Simulation summary

PdIn6Ga2O8 (Fm-3m); r2SCAN meta-GGA; volume per atom: 14.8 A^3/atom
collinsite (Ca2Mg(PO4)2·2H2O); r2SCAN meta-GGA; volume per atom: 9.7 A^3/atom [experimental value: volume 9.77 Å³/atom (diffraction)]
rock-salt sodium fluoride (Fm-3m); r2SCAN meta-GGA; volume per atom: 12.1 A^3/atom [experimental value: volume 12.44 Å³/atom (303 K, diffraction)]
BiO(NO3) (bismuthyl nitrate) (Aem2); r²SCAN+rVV10; volume per atom: 13.1 A^3/atom
LaP7 (P21/c); r2SCAN meta-GGA; volume per atom: 20.7 A^3/atom
double perovskite LiPr2IrO6; r2SCAN meta-GGA; volume per atom: 12.2 A^3/atom [experimental value: volume 12.08 Å³/atom (diffraction)]
BaCd2P2 (P-3m1); r²SCAN+rVV10; volume per atom: 25.3 A^3/atom
Sr5Cr3O12F (P21); r²SCAN+U; volume per atom: 15.2 A^3/atom
double perovskite Ca3ReO6; r2SCAN meta-GGA; volume per atom: 12.8 A^3/atom
Ti5As3 (Pnma); r2SCAN meta-GGA; volume per atom: 16.0 A^3/atom
CaBi2F12 (P-1); r²SCAN+rVV10; volume per atom: 14.7 A^3/atom
BaLaO (P4/nmm); r²SCAN+rVV10; volume per atom: 38.4 A^3/atom
MnGe2Se4 (R-3m); r²SCAN+rVV10; volume per atom: 21.8 A^3/atom
6R-tantalum(IV) sulfide; r²SCAN+rVV10; volume per atom: 19.4 A^3/atom [experimental value: TaS2 (Fmm2): volume 35.06 Å³/atom (diffraction)]
ZnVO3 (Cmcm); r²SCAN+U; volume per atom: 13.9 A^3/atom
MoP4 (C2/c); r2SCAN meta-GGA; volume per atom: 16.3 A^3/atom
BiCrO4F (C2/m); r2SCAN meta-GGA; volume per atom: 16.0 A^3/atom
Hg2CdZnS4 (I-42m); r2SCAN meta-GGA; volume per atom: 24.1 A^3/atom
Al4Sb2O9 (Pbam); r2SCAN meta-GGA; volume per atom: 11.7 A^3/atom
CaB4O6F2 (P-1); r2SCAN meta-GGA; volume per atom: 11.8 A^3/atom
LiTaO3 (lithium tantalate) (Pnma); r2SCAN meta-GGA; volume per atom: 10.1 A^3/atom [experimental value: LiTaO3 (R3c): volume 10.56 Å³/atom (diffraction)]
SrY2F8 (C2/m); r2SCAN meta-GGA; volume per atom: 13.2 A^3/atom
Ca2MgPN (P4/mmm); r2SCAN meta-GGA; volume per atom: 18.6 A^3/atom
Cr(BF4)2 (C2/c); r²SCAN+U; volume per atom: 12.1 A^3/atom
monazite neodymium orthophosphate; r2SCAN meta-GGA; volume per atom: 12.3 A^3/atom [experimental value: volume 12.14 Å³/atom (diffraction)]
Sr2LaSbO6 (Pn-3); r2SCAN meta-GGA; volume per atom: 15.3 A^3/atom
ordered WTe1.5Se0.5 (Pm); r²SCAN+rVV10; volume per atom: 25.5 A^3/atom
Al2SnO4 (Ama2); r2SCAN meta-GGA; volume per atom: 14.1 A^3/atom
ordered ZnTe0.5S0.5 (P-4m2); r2SCAN meta-GGA; volume per atom: 23.9 A^3/atom
FeCrTeO6 (P42nm); r²SCAN+U; volume per atom: 10.6 A^3/atom
Cs4CdNi3F12 (R-3m); r²SCAN+U; volume per atom: 16.7 A^3/atom [experimental value: volume 16.70 Å³/atom (diffraction)]
black P (Cmce); r²SCAN+rVV10; volume per atom: 19.7 A^3/atom [experimental value: volume 19.03 Å³/atom (293 K, diffraction)]